CuAu-I-type platinum manganese was studied in r2SCAN+SOC, where its computed band gap equals 0.00 eV. In experiments on MnPt (P4/mmm), the band gap is 0 eV (metallic, no gap).
Zr₂Co₂Ag [Immm, #71] ((001) plane strained biaxially by +1.5%) was studied in HSEsol, where its computed band gap equals 0.00 eV.
Ag₂HgCl₂Br₂ [C2, #5] was studied in hybrid DFT (HSE06), where its computed band gap equals 2.55 eV.
Within DFT (PBEsol), WPt2Ni [Pmmm] is found to have a computed band gap of 0.00 eV.
Within DFT (PBEsol), SrPtSi₃ [Fmm2, #42] is found to have a computed band gap of 0.00 eV.
Cd₂HgTe₃ [Cmc2₁, #36] was studied in DD-r2SCANH, where its computed band gap equals 1.20 eV.
Ag₂TeBr₆ [R-3, #148] was studied in HSE06+D3(BJ), where its computed band gap equals 2.87 eV.
Within hybrid DFT (HSE06), CsRb₃H₄Se₄ [P1, #1] is found to have a computed band gap of 3.62 eV.
Pb₃GeO₈ [P-4m2, #115] was studied in DFT (r2SCAN), where its computed band gap equals 0.00 eV.
silver aluminum sulfide (AgAlS₂) [P3m1, #156] was studied in hybrid DFT (HSE06), where its computed band gap equals 2.94 eV. Experiment gives AgAlS2 (chalcopyrite, I-42d) a band gap of 3.13 eV.
La2Zn3Al [Cm] was studied in SG4, where its computed band gap equals 0.00 eV.
Within DFT (LDA), Hf₃Ti₂In [Cmmm, #65] is found to have a computed band gap of 0.00 eV.
Within optB88-vdW, TaCu₅ [Cmmm, #65] is found to have a computed band gap of 0.00 eV.
MgSiO3 [Pmma] was studied in HSE06+D3(BJ), where its computed band gap equals 5.80 eV. In experiments on MgSiO3 (enstatite, Pbca), the band gap is 8.8 eV (300 K, normal-incidence specular reflectance).
Within DFT (LDA), alpha-Sn [Fd-3m] (-1.2% biaxial strain in the (001) plane) is found to have a computed band gap of 0.00 eV. Experiment gives unstrained Sn (α, Fd-3m) a band gap of 0.0 eV (0 K).
Na₂CaHfTe₄ [P2/m, #10] ((001) plane strained biaxially by -0.8%) was studied in optB88-vdW, where its computed band gap equals 0.21 eV.